DFT results

tetragonal CrNi2Ir (space group No. 139) / r²SCAN / ΔH_f: -0.1 eV per atom
half-Heusler YNiBi / the RPA on formation and cohesion (on r2SCAN's orbitals) / formation energy in the random phase approximation: -0.82 eV per atom / RPA cohesive energy: 4.50 eV per atom
tetragonal Na2Mg3Pb2 (space group No. 112) / r²SCAN / average volume per atom: 26 Å3/atom
triclinic SrTaSO7 (space group No. 2) / r²SCAN / crystal density: 5.16 g/cm3 / energy relative to the most stable decomposition products: 57 meV atom⁻¹ / cohesive energy: 5.74 eV per atom
rhombohedral Bi2O3 (space group No. 146) / r²SCAN / average volume per atom: 19 Å3/atom [observed: Bi2O3 (P-421c): volume 16.91 Å³/atom (diffraction)]
monoclinic Ni3Ga2Sb4 (space group No. 11) / r2SCAN+rVV10 / ΔH_f: -0.2 eV per atom
Rh2MnAl (space group Fm-3m) / r²SCAN / average volume per atom: 14 Å3/atom
CuMgV2O6 (space group C2) / r2SCAN+U / average volume per atom: 11 Å3/atom